Simulation summary

ZrIr2 (Cmmm) | DFT (LDA) | average volume per atom: 16 Å³ per atom; vs expt.: ZrIr2 (Fd-3m): volume = 16.61 Å³/atom (diffraction)
Co2LaB2 (#139), at 12 GPa | optB88-vdW | average volume per atom: 12 Å³ per atom
GaZn2SrSi (#107) | HISS | average volume per atom: 20 Å³ per atom
rock-salt MgSe, +2.4% uniaxial strain along [001] | PBEsol+D3 | average volume per atom: 21 Å³ per atom
AgCuScY (#216) | PET-OMat-S (machine-learned potential) | average volume per atom: 21 Å³ per atom
Ni4RhNb (#216) | HISS | average volume per atom: 12 Å³ per atom
GaYN2 (#115) | DFT (LDA) | average volume per atom: 14 Å³ per atom
PbIr (#63) | hybrid DFT (HSE06) | average volume per atom: 21 Å³ per atom; vs expt.: PbIr (P63/mmc): volume = 19.21 Å³/atom (diffraction)
CdTi2 (#139) | DFT (r2SCAN) | average volume per atom: 18 Å³ per atom; vs expt.: volume = 18.36 Å³/atom (diffraction)
ZnCuMgSr (#160) | r2SCAN+SOC | average volume per atom: 24 Å³ per atom
ordered In0.25Ga0.75P (#6), at 3 GPa | WC | average volume per atom: 21 Å³ per atom
CH5NO2 (#7), at 2 GPa | r2SCAN+D3(BJ)-ATM | average volume per atom: 8 Å³ per atom
RhCu7 (Fm-3m) | DFT-PBEsol | average volume per atom: 12 Å³ per atom
GaMn2W (#123) | DFT-PBEsol | average volume per atom: 13 Å³ per atom
ZnPb3Se3Te (#160) | GFN1-xTB (tight binding) | average volume per atom: 26 Å³ per atom
AgBaBSe3 (#12), at 6 GPa | DFT (r2SCAN) | average volume per atom: 23 Å³ per atom
Nb2Hf (#187) | MACE-MPA-0 (machine-learned potential) | average volume per atom: 19 Å³ per atom
Ga6Se5S (#156), +2.4% uniaxial strain along [1-100] | r2SCAN+D3(BJ) | average volume per atom: 24 Å³ per atom
AlWTi (#107) | r2SCAN+SOC | average volume per atom: 16 Å³ per atom
ZnCd2BeS4 (#160) | PET-OMAD-S (machine-learned potential) | average volume per atom: 21 Å³ per atom
Li3Fr2Br5 (#12) | SOGGA | average volume per atom: 31 Å³ per atom
RuBr3 (#12) | rVV10 | average volume per atom: 26 Å³ per atom; vs expt.: RuBr3 (P63/mcm): volume = 26.69 Å³/atom (293 K, diffraction)
CdCs2S2 (#72), -1.6% biaxial strain in the (010) plane | MACE-MPA-0 (machine-learned potential) | average volume per atom: 35 Å³ per atom
BSeCl (#38), +1% uniaxial strain along [010] | DFT (LDA) | average volume per atom: 23 Å³ per atom
MgSiF6 (#225) | r2SCAN+D4 | average volume per atom: 12 Å³ per atom
AgLi2AsS4 (#121), +4.5% biaxial strain in the (100) plane | DFT-PBEsol | average volume per atom: 21 Å³ per atom
NaAuCdSiS2Se2 (P1) | PET-MAD-S 1.6 (machine-learned potential) | average volume per atom: 24 Å³ per atom
Mo4W3Nb2 (#164), -1% biaxial strain in the (0001) plane | hybrid DFT (HSE06) | average volume per atom: 16 Å³ per atom
Ba3GeO (Imma) | WC | average volume per atom: 30 Å³ per atom
MgCdZn2Se2S2 (C2) | DFT-PBEsol | average volume per atom: 23 Å³ per atom
AuAgY2 (#225) | DFT (LDA) | average volume per atom: 22 Å³ per atom
CuPt4 (#139) | EAM (force field) | average volume per atom: 14 Å³ per atom